compound & symmetry & case & method & remark & V/N [A^3/atom] & lab value \\
\hline
S & C2/c & - & r2SCAN+D3(BJ) & - & 25.3 & S (Fddd): volume = 25.32 Å³/atom (diffraction) \\
VSc2AsO8 & #38 & +1.5% biaxial strain in the (001) plane & HSE06 & - & 13.2 & - \\
Ni7Pt5 & #47 & - & MACE-MPA-0 (machine-learned potential) & - & 13.1 & - \\
Zr2N2O & #139 & +2% biaxial strain in the (100) plane & PET-OMat-S (machine-learned potential) & - & 18.1 & - \\
GaRuCl6 & #148 & +3% biaxial strain in the (0001) plane & CHGNet 0.3.0 (machine-learned potential) & - & 23.2 & - \\
SnCo2Mn & #225 & - & PET-OMat-S (machine-learned potential) & - & 13.4 & volume = 13.57 Å³/atom (diffraction) \\
MnZn4Se4Te & #82 & - & LDA & - & 22.8 & - \\
ordered In0.2Ga0.8P0.8Sb0.2 & #8 & - & PBEsol & - & 22.6 & - \\
HgN6 & P21/c & - & rev-vdW-DF2 & - & 16.7 & - \\
In6NPAs4 & Pm & - & r2SCAN & - & 25.5 & - \\
CoB & I41/amd & - & MACE-MPA-0 (machine-learned potential) & - & 7.9 & CoB (Pnma): volume = 7.86 Å³/atom (diffraction) \\
GaIn4B2P7 & #44 & - & PET-MAD-S 1.6+D3(BJ) (machine-learned potential) & - & 19.9 & - \\
TlFeSe2 & C2/m & -3% uniaxial strain along [010] & r2SCAN & not the ground state; doubtful & 24.3 & unstrained TlFeSe2 (C2/m): volume = 25.75 Å³/atom (diffraction) \\
SnHgCu2Se2S2 & #42 & +0.8% biaxial strain in the (001) plane & SevenNet-0 (machine-learned potential) & - & 23.8 & - \\
Co7Ru & #187 & - & SevenNet-l3i5 (machine-learned potential) & - & 11.2 & - \\
Sn4CuPd2Ni & #12 & -2.4% uniaxial strain along [001] & r2SCAN & - & 18.8 & - \\
Pt9FeMn2 & #164 & - & PET-OMat-S (machine-learned potential) & - & 15.0 & - \\
vacancy-ordered double perovskite cesium hexachlorostannate(IV) & - & - & WC & - & 29.1 & volume = 30.77 Å³/atom (diffraction) \\
Cu6TiY & #25 & - & SevenNet-l3i5 (machine-learned potential) & - & 14.7 & - \\
Cd2Ba7Li2P12O40 & #2 & - & r2SCAN+rVV10 & - & 13.8 & - \\
BAl4N2P3 & #119 & - & PBEsol & - & 14.1 & - \\
BiI2 & #12 & - & HSE06+D3(BJ) & - & 38.3 & - \\
ScYH2ClI3 & #156 & - & MACE-MPA-0+D3(BJ) (machine-learned potential) & - & 22.9 & - \\
W4Ta3 & #160 & - & r2SCAN & - & 16.7 & - \\
Al3GaN3As & #156 & - & PBEsol & - & 13.1 & - \\
CoTa2 & #140 & +3% uniaxial strain along [110] & r2SCAN & - & 15.4 & unstrained CoTa2 (I4/mcm): volume = 15.49 Å³/atom (diffraction) \\
BaHSeBr & #186 & - & PBEsol & - & 29.4 & - \\
ordered Ba0.5Sr1.5Cd2Bi2S & #38 & at 1.5 GPa & optPBE-vdW & - & 31.9 & - \\
Nb3WMo3 & Fmm2 & -2.25% uniaxial strain along [010] & MACE-MPA-0 (machine-learned potential) & - & 16.7 & - \\
In5AlN3Sb3 & Amm2 & - & r2SCAN & - & 20.9 & - \\
La2SrTe2F4 & #139 & - & PBEsol & - & 20.5 & - \\
ZnCd2SSe2 & #36 & -1.2% uniaxial strain along [100] & Stillinger-Weber (force field) & - & 24.8 & - \\